Computed values

At the PET-OMAD-S (machine-learned potential) level, ZrVCSi in P-3m1 (remark: without LO-TO splitting) shows a highest-frequency Γ mode without LO–TO splitting of 660 cm-1.
At the DFT (PBEsol) level, BeBi₂K₄ in R3̄m (remark: doubtful) shows a direction-averaged optical dielectric constant of 5.635 and a directionally averaged long-wavelength refractive index of 2.374.
At the SCAN level, HfNiBi in F-43m (+3% biaxial strain in the (110) plane, other dimensions held) shows an average DOS within approximately ±0.2 eV of the Fermi level of 0.624 states/eV per atom and a mean magnitude of the group velocity on the Fermi surface of 4.602 10⁵ m/s.
At the DFT (PBEsol) level, CuGe₃NiO₈ in Cm (ε_biax = -2.25% in the (100) plane, all other strains zero) (remark: doubtful: two programs disagree under PBEsol) shows an elastic strain energy of 15.86 meV/atom.
At the PBEsol+D3(BJ) level, La2Al2S in C2/m shows an average DOS within approximately ±0.4 eV of the Fermi level of 0.420 states/eV per atom.
According to DFT-LDA, F₂H₄P₂Sn in C2/m (biaxially strained by -3% in the (001) plane) has a volume per atom of 13.0 Å³/atom.
At the RS-DDH level, cristobalite-type BAsO4 in I-4 (+1.2% biaxial strain in the (110) plane) shows a theoretical bandgap energy of 8.21 eV.
According to r2SCAN meta-GGA, IrPdZr₆ in I4/mmm has a formation energy of -0.44 eV atom⁻¹.
According to DD-PBE0, BHS in P2₁/m has a theoretical direct gap Eg,dir of 5.356 eV.
Experimentally, Si2V (P6222) has a volume of 12.82 Å³/atom (diffraction). At the r2SCAN meta-GGA level, C40 Si₂V in P6₂22 shows a volume per atom of 12.5 Å³/atom.
At the r2SCAN meta-GGA level, ordered Mg₀.₅Hg₀.₅S in R3m shows a volume per atom of 24.3 Å³/atom.
According to r2SCAN meta-GGA, Ni₂P₂Sc in P3̄m1 has a phonon-limited basal-plane resistivity at room temperature of 28.36 μΩ·cm, a phonon-limited electrical resistivity ρc at room temperature of 35.99 μΩ·cm, an electron-phonon coupling strength λ of 0.601 and an electron mean free path λ (300 K) of 4.145 nm.